tetragonal Pd7Fe [I4/mmm, No. 139] by DFT-PBEsol => unit-cell edge length a 3.854 Å, cell length c 15.38 Å, mass density 11.64 g cm⁻³, avg. NN distance rNN 2.690 Å
hexagonal PuKCO5 [P63/mmc, No. 194] by DFT-PBEsol => unit-cell edge length a 5.050 Å, cell length c 10.14 Å, mass density 5.564 g cm⁻³, avg. NN distance rNN 1.695 Å; vs experimental value: a = 5.09, c = 9.83 Å
monoclinic NiAlNa2O4 [P2/m, No. 10], at 4 GPa by DFT (r2SCAN) (remark: not the ground state) => unit-cell edge length a 4.900 Å, unit cell dimension b 2.920 Å, cell length c 5.414 Å, mass density 4.378 g cm⁻³, avg. NN distance rNN 1.978 Å, smallest first-neighbour distance of nickel 1.891 Å
trigonal Nb2ZrSi2C5 [P3m1, No. 156], P3m1 order with 20% unlike pairs by DFT (r2SCAN) => unit-cell edge length a 3.289 Å, cell length c 13.93 Å, mass density 5.004 g cm⁻³, avg. NN distance rNN 1.996 Å